DFT results

[TASK] tetragonal Ge2SiC (#115), ε_[110] = +0.75%, uniaxial: density of states within about 0.2 eV of the Fermi energy = 0.025 states/eV per atom
[HSE06] monoclinic YAgSe2 (yttrium silver selenide) (#10): calculated direct band gap = 2.550 eV
[PET-MAD-S 1.6 (machine-learned potential)] Fr2Ga2Bi2O (C2/m): minimum optical phonon frequency ω_min at the Γ point (imaginary modes negative) = 33.99 cm⁻¹
[r2SCAN] monoclinic Al4GeO8 (#12), ε_[100] = -1%, uniaxial: static relative permittivity = 8
[r²SCAN+rVV10] NiC2N2SeS (Cm), -1.5% uniaxial strain along [010]: total magnetic moment per atom = 0.3 Bohr magnetons per atom
[PET-OMat-S (machine-learned potential)] cubic diamond (carbon): atomic volume = 6 Å3/atom; vs observed: volume = 5.67 Å³/atom (diffraction)
[rev-vdW-DF2] cubic ZrZn2Ga intermetallic (#225): atomic volume = 17 Å3/atom
[r²SCAN+D4] wurtzite zinc monoxide, (10-10) plane strained biaxially by -2.4%: elastic strain energy = 7.577 meV atom⁻¹, average in-plane stress (tensile positive) = -4.249 GPa